[rSCAN] SrTiO3 (strontium titanate) (space group Pm-3m, cubic), external pressure of 20 GPa: average volume per atom = 11.0 A^3/atom [experiment: SrTiO3 (Pm-3m) at ambient pressure: volume 11.85 Å³/atom (diffraction)]
[DFT (PBE)] bismuth aluminum oxide (Bi2Al4O9) (space group Pbam, orthorhombic), +2% [010] uniaxial strain: average volume per atom = 12.5 A^3/atom [experiment: unstrained Bi2Al4O9 (Pbam): volume 11.91 Å³/atom (diffraction)]
[DFT (PBEsol)] TiMo intermetallic (space group Cmmm, orthorhombic): average volume per atom = 15.4 A^3/atom
[DFT (PBE)] In8N5P3 (space group P3m1, trigonal), -3% biaxial strain parallel to (0001): average volume per atom = 18.7 A^3/atom
[PET-OMAD-S (machine-learned potential)] strontium hafnium tin oxide (Sr2HfSnO6) (space group P4/mmm, tetragonal): average volume per atom = 13.6 A^3/atom
[LDA+U] SrLaAlO4 (space group I4mm): average volume per atom = 12.2 A^3/atom
[DFT (PBEsol)] nickel palladium silicide (Ni3PdSi4) (space group Pm, monoclinic), -2.4% [010] uniaxial strain: average volume per atom = 12.5 A^3/atom
[rev-vdW-DF2] B2NP (space group P-6m2): average volume per atom = 12.4 A^3/atom